Computed values

[HSE06] CrGaO3 [R32]: theoretical direct gap Eg^dir = 4.92 eV
[HSE06] TaCuRb2S4 [Fddd]: theoretical direct gap Eg^dir = 3.60 eV, theoretical Eg^SOC = 3.40 eV
[HSE06] Sn2CaF6 [P-1]: theoretical direct gap Eg^dir = 4.37 eV
[HSE06] GeO [P212121]: theoretical direct gap Eg^dir = 1.49 eV
[HSE06] TlAsSe2 [P21/c]: theoretical direct gap Eg^dir = 1.62 eV, theoretical Eg^SOC = 1.56 eV
[HSE06] perovskite barium zirconium sulfide: theoretical direct gap Eg^dir = 1.80 eV, theoretical Eg^SOC = 1.75 eV [expt.: band gap 1.78 eV (powder, diffuse reflectance), band gap 1.88 eV (powder, diffuse reflectance)]
[r2SCANh] Zn2MgS3 [Cmc21]: theoretical direct gap Eg^dir = 3.90 eV, density = 3.38 g/cm^3, energy relative to competing phases = 17 meV per atom
[HSE06] AlCd2CuTe4 [I-42m]: theoretical direct gap Eg^dir = 1.83 eV, theoretical Eg^SOC = 1.57 eV